First-principles data

Hg₃AsS₄Br (space group P6₃mc) / vdW-DF3-opt2 / V/N: 25.1 Å³/atom
ReCl₃ (space group R3̄m) / PBE0 (remark: it relaxed far from the starting structure) / V/N: 31.6 Å³/atom; vs experimental value: volume 26.13 Å³/atom (diffraction)
orthorhombic TbMnO₃ / PBE+U / V/N: 11.8 Å³/atom; vs experimental value: volume 11.49 Å³/atom (diffraction)
ThCr2Si2-type LaPd₂As₂ / SCAN / V/N: 19.3 Å³/atom
D022 TaPd₃ / PET-MAD (a learned potential that was trained on r2SCAN), at its own relaxed structure and not DFT's / V/N: 15.2 Å³/atom; vs experimental value: volume 15.01 Å³/atom (diffraction)
TeCl4 (space group C2/c) / LAK / V/N: 30.0 Å³/atom; vs experimental value: volume 30.23 Å³/atom (diffraction)
ZnCo₂O₄ (space group Fd3̄m) / vdW-DF3-opt2 / V/N: 9.5 Å³/atom
Mn7SiO12 (space group I41/acd) / optB88-vdW / V/N: 10.5 Å³/atom; vs experimental value: volume 10.19 Å³/atom (diffraction)
KZn₄(BO₃)₃ (space group P2/c) / PBE+D3 / V/N: 12.8 Å³/atom; vs experimental value: volume 12.70 Å³/atom (diffraction)
Cs₂CdSn₃Se₈ (space group P2₁2₁2₁) / MS2 / V/N: 35.5 Å³/atom; vs experimental value: volume 33.44 Å³/atom (293 K, diffraction)
UAs₂ (space group P4/nmm) / rev-vdW-DF2 / V/N: 20.9 Å³/atom; vs experimental value: volume 21.15 Å³/atom (diffraction)
Cr7C3 (space group Pnma) / BEEF-vdW / V/N: 9.4 Å³/atom; vs experimental value: volume 9.63 Å³/atom (diffraction)
hexagonal Pd2Ge (space group P-62m) / DFT-PBE / V/N: 15.4 Å³/atom
KCN (space group Pmmn) / PBE+D3 / V/N: 22.5 Å³/atom
palladosilicide (Pd₂Si) / HSE06+D3 / V/N: 13.4 Å³/atom; vs experimental value: volume 13.94 Å³/atom (diffraction)
Cs₂W₃O₉(TeO₃) (space group P6₃) / DFT-PBEsol / V/N: 16.0 Å³/atom; vs experimental value: volume 16.03 Å³/atom (296 K, diffraction)